First-principles data

1. Rb2TeI6 (Fm-3m): revPBE+D3(BJ) calculated bandgap energy 1.20 eV [lab value: Rb2TeI6 (P4/mnc): optical gap 1.43 eV (optical)]
2. Mo2S3Te (P3m1): GW (G₀W₀@PBE) calculated bandgap energy 0.79 eV
3. Si3P4 (I-43d): r2SCAN+D3(BJ) (remark: doubtful) density of electronic states g(E) within roughly 0.4 eV on either side of the Fermi level 0.202 states/eV per atom
4. AlBNP (P-6m2), uniaxially strained by -1.5% along [11-20]: PBE+D3(BJ) (remark: doubtful: the gap is so narrow that the bands may be crossed or inverted) calculated direct band gap 0.459 eV
5. In3Ga3Al2N8 (Cm), +3% biaxial strain in the (100) plane: GFN1-xTB (tight binding) mean atomic volume 14.9 Å3/atom
6. SrPbNd4O8 (Amm2): PET-OMat-S (machine-learned potential) mean atomic volume 17.1 Å3/atom
7. Bi3SbSe6, two-dimensional crystal: DFT (LDA) enthalpy of formation -0.29 eV per atom
8. WMoO6 (P21/m), P21/m ordering, 0% unlike pairs: rev-vdW-DF2 calculated bandgap energy 1.09 eV